crystal; symmetry; system; method; remark; result; experimental value
RuF2Br2; Cmmm; -; rVV10; not the ground state; total magnetic moment per atom 0.40 μB per atom; -
FeSn₄; #124; -; MACE-MPA-0 (machine-learned potential); -; heat of formation 0.06 eV per atom; -
Sc₄CoPt₂Pd; #166; -; MACE-MPA-0 (machine-learned potential); -; bulk modulus B 122 GPa; -
chalcopyrite AgInTe₂; -; -; HSE; -; computed band gap 0.98 eV; band gap = 1.03 eV
GdNiO2; P4/mmm; -; GGA-PBEsol; -; total magnetic moment per atom 1.73 μB per atom; -
Al₅NPAs₃; #44; -; HSE; -; "mass per unit volume 3.512 g/cc; average nearest-neighbor distance 2.287 Å; lattice constant a 3.815 Å; b lattice parameter 3.815 Å; c 26.30 Å; average distance from the Al site to its first coordination shell 2.309 Å"; -
Be2Cd3SSe4; I-4m2; +3% biaxial strain in the (001) plane, other dimensions held; GGA-PBEsol; -; "orientationally averaged effective hole mass (harmonic average) 0.266 mₑ; strain energy 14.59 meV/atom; avg. in-plane stress (+ = tension) 3.444 GPa"; -
Cu₆Pb; #166; -; GGA-PBEsol; -; heat of formation 0.15 eV per atom; -
Cu₂CoI₄; #42; (001) plane strained biaxially by +2.25%; r²SCAN; -; atomic volume 31.4 Å3/atom; -
RhNi₆Cu; #123; -; r²SCAN; -; "density of states N(E) averaged over approximately E_F ± 0.2 eV 0.892 states/eV per atom; spin polarisation near the Fermi level -64.35 %; maximum local spin moment 0.902 Bohr magnetons"; -
nickeline (NiAs); P63/mmc; +3% biaxial strain in the (10-10) plane, other dimensions held; WC; -; "density of states N(E) averaged over approximately E_F ± 0.2 eV 0.619 states/eV per atom; average Fermi velocity 5.217 10⁵ m/s; strain energy 24.23 meV/atom; avg. in-plane stress (+ = tension) 8.606 GPa"; -
Cu₃AsS₄; #7; -; r2SCAN+D4; -; density of states N(E) averaged over approximately E_F ± 0.4 eV 0.593 states/eV per atom; -
FeCuC5N6O; I4mm; +1.6% biaxial strain in the (110) plane; r²SCAN; -; total magnetic moment per atom 0.07 μB per atom; -
Hf₂ZrSnS₈; #1; at 1 gigapascals; MACE-MPA-0+D3(BJ) (machine-learned potential); -; atomic volume 21.4 Å3/atom; -
RhSn₄; #152; -; HSE; -; density of states N(E) averaged over approximately E_F ± 0.4 eV 0.244 states/eV per atom; -
Mg₃As₂; #12; -; SOGGA11; -; orientationally averaged effective hole mass (harmonic average) 0.281 mₑ; -
Y2ZnPtO6; C2/m; -; MS2; -; computed minimum direct band gap 2.268 eV; -
Ba₃PbO₄; #65; -; HSE; -; computed band gap 3.17 eV; -
Sb6SeS5; P1; at 1 GPa; DFT-LDA; -; density of states N(E) averaged over approximately E_F ± 0.4 eV 0.154 states/eV per atom; -
V₆WPd; #65; -; r²SCAN; -; "mass per unit volume 9.038 g/cc; average nearest-neighbor distance 2.583 Å"; -
C4H12Cl2CoN20; P4nc; -; vdW-DF; -; maximum local spin moment 0.901 Bohr magnetons; -
CuZrF6; I4/m; -; GGA-PBEsol; -; atomic volume 16.0 Å3/atom; -
Fe₅MnNi₆; #71; -; SevenNet-l3i5 (machine-learned potential); -; lowest optical-branch frequency at the BZ center (negative for an imaginary mode) 93.62 cm^-1; -
NbPd₂; #71; +1% [100] uniaxial strain; r2SCAN+D3(BJ)-ATM+SOC; -; "density of states N(E) averaged over approximately E_F ± 0.2 eV 0.598 states/eV per atom; average Fermi velocity 5.451 10⁵ m/s"; -
Zr₃O; #155; -; r²SCAN; -; atomic volume 18.0 Å3/atom; Zr3O (R-3c): volume = 17.83 Å³/atom (diffraction)
CdIrNiGa; #216; -; r²SCAN; -; lowest optical-branch frequency at the BZ center (negative for an imaginary mode) 127.1 cm^-1; -
Ga₄Al₂P₃As₃; #6; +3.6% [100] uniaxial strain; DFT-LDA; -; computed band gap 0.85 eV; -
In₃AlAs₂Sb₂; #115; +3.6% [100] uniaxial strain; HSE; -; computed minimum direct band gap 0.385 eV; -
WRuCoAl₉; #146; -; r²SCAN; doubtful: it includes the strain energy of another functional's geometry; heat of formation -0.27 eV per atom; -
C₁₈H₁₀F₃NO₆S₄; #2; at 2 gigapascals; rVV10; -; "lattice constant a 7.709 Å; b lattice parameter 7.666 Å; c 16.14 Å; mass per unit volume 1.993 g/cc; average nearest-neighbor distance 1.278 Å; distance from oxygen to the closest atom in its first coordination shell 1.222 Å"; C18H10F3NO6S4 (P-1): a = 7.893, b = 8.096, c = 16.569 Å (single crystal, 300 K, single-crystal X-ray diffraction, on the paper's own axes)
MgSn2CdTe4; P2/m; -; PET-MAD-S 1.6 (machine-learned potential); without LO-TO splitting; maximum zone-center phonon frequency (no LO-TO splitting) 178 cm^-1; -
V₃GeN; #63; -; PET-OMat-S (machine-learned potential); -; heat of formation -0.76 eV per atom; -